Computed values

At the DFT-r2SCAN level, K2InNbO5 [Ima2, #46] shows a calculated energy band gap of 3.39 eV.
At the DFT-HSE06 level, K8Bi7SbO24 [R3, #146] shows a calculated energy band gap of 2.83 eV.
At the G0W0 with spin-orbit coupling level, Hg3O(AsO4) [P21/c] shows a calculated energy band gap of 3.01 eV.
At the DFT-HSE06 level, SiBrCl [Cmcm, #63] shows a calculated energy band gap of 2.59 eV.
According to DFT-HSE06, Ag2CdSiTe2Se2 [C2, #5] has a calculated energy band gap of 1.33 eV.
At the r²SCAN+U level, Mg30CoFeO32 [P4/mmm, #123] shows a calculated energy band gap of 2.33 eV.
According to DFT-HSE06, Tl2Bi2SnO6 [P-3] has a calculated energy band gap of 2.27 eV.
At the DD-r²SCANH with spin-orbit coupling level, HgSi6O12 [Cmc21] shows a calculated energy band gap of 5.38 eV.
At the DFT-HSE06 level, Sr3Zr2O5S2 [Cmc21, #36] shows a calculated energy band gap of 3.67 eV.
At the DFT-HSE06 level, vanadium(V) oxide [Pnma, #62] shows a calculated energy band gap of 3.60 eV. Experiment gives V2O5 (Pmmn) a band gap of 2.34 eV.
According to DFT-HSE06, B3SeS2 [C2/m, #12] has a calculated energy band gap of 3.56 eV.
At the DFT-HSE06 level, Nd2BI3Br6 [P63/mcm] (remark: 4f levels left out) shows a calculated energy band gap of 3.74 eV.
According to DFT-HSE06, cobaltic oxide [Pbcn, #60] has a calculated energy band gap of 3.58 eV. When Co2O3 (phase not stated) is measured, the band gap is 1.8 eV (approximate value).
According to r²SCAN+rVV10, Pt2Ga3 [P-3m1, #164] has a calculated energy band gap of 0.00 eV.
At the HSE06+D3 level, Rb3Mg2ZnAs3 [Cmcm] shows a calculated energy band gap of 1.37 eV.
At the DD-r²SCANH with spin-orbit coupling level, Ba2ZrNbO6 [R3, #146] shows a calculated energy band gap of 2.34 eV.
According to DFT-HSE06, Hg2GeTe2Se2 [C2] has a calculated energy band gap of 0.73 eV.
At the DFT-HSE06 level, KLiTlMgSbSe4 [R3m, #160] shows a calculated energy band gap of 1.06 eV.
At the DFT-r2SCAN level, barium hexafluoroplumbate [R-3m, #166] shows a calculated energy band gap of 3.87 eV.
At the DFT-HSE06 level, Rb2CaInOF5 [I4mm, #107] shows a calculated energy band gap of 4.66 eV.
At the DFT-HSE06 level, SrTa2O6 [Fm-3m] shows a calculated energy band gap of 3.77 eV. When SrTa2O6 (Pnma) is measured, the band gap is 4.4 eV (powder, diffuse-reflection absorption spectroscopy).
At the DFT-HSE06 level, Tl2GeO3 [P212121] shows a calculated energy band gap of 2.35 eV.
According to an optimally tuned hybrid with spin-orbit coupling, KBiO2 [C2/c, #15] has a calculated energy band gap of 3.49 eV.
At the DFT-r2SCAN level, ZrHgCd [Pnma, #62] shows a calculated energy band gap of 0.00 eV.